Calculated properties

Within DFT (r2SCAN), Pt2GaCrO8 (space group Cmmm) is found to have a volume of 10.3 Å^3/atom.

CrNbVO$_6$ (space group P4$_2$nm) was studied in r²SCAN+U, where its volume equals 10.5 Å^3/atom.

BaIn$_2$Te$_2$S$_2$ (space group Cccm) was studied in r²SCAN+rVV10, where its volume equals 33.3 Å^3/atom.

Within DFT (r2SCAN), ZnSnAsP (space group Cc) is found to have a volume of 23.9 Å^3/atom.

Within DFT (r2SCAN), CaMgSi$_2$O$_6$ (space group C2/c) is found to have a volume of 12.5 Å^3/atom. In the lab, it shows a volume of 10.97 Å³/atom (diffraction).

Bi2TeS2 (space group R3m) was studied in r²SCAN+rVV10, where its volume equals 28.8 Å^3/atom.

Sr$_2$FePdO$_6$ (space group R$\bar{3}$) was studied in r²SCAN+U, where its volume equals 12.1 Å^3/atom.

Cu2OCl2 (space group Fddd) was studied in DFT (r2SCAN), where its volume equals 17.6 Å^3/atom. Experimentally, it has a volume of 17.32 Å³/atom (293 K, diffraction).

SrSn$_2$F$_6$ (space group C2/c) was studied in DFT (r2SCAN), where its volume equals 16.7 Å^3/atom.

Within DFT (r2SCAN), CuInO(PO$_4$) (space group Pnma) is found to have a volume of 11.8 Å^3/atom. In experiments on it, the volume is 11.69 Å³/atom (diffraction).

Within r²SCAN+rVV10, Ba$_2$CdS$_3$ (space group Pnma) is found to have a volume of 27.9 Å^3/atom. Experimentally, Ba2CdS3 (Pnma) has a volume of 27.77 Å³/atom (diffraction).

ScNiP (space group Pnma) was studied in DFT (r2SCAN), where its volume equals 13.8 Å^3/atom.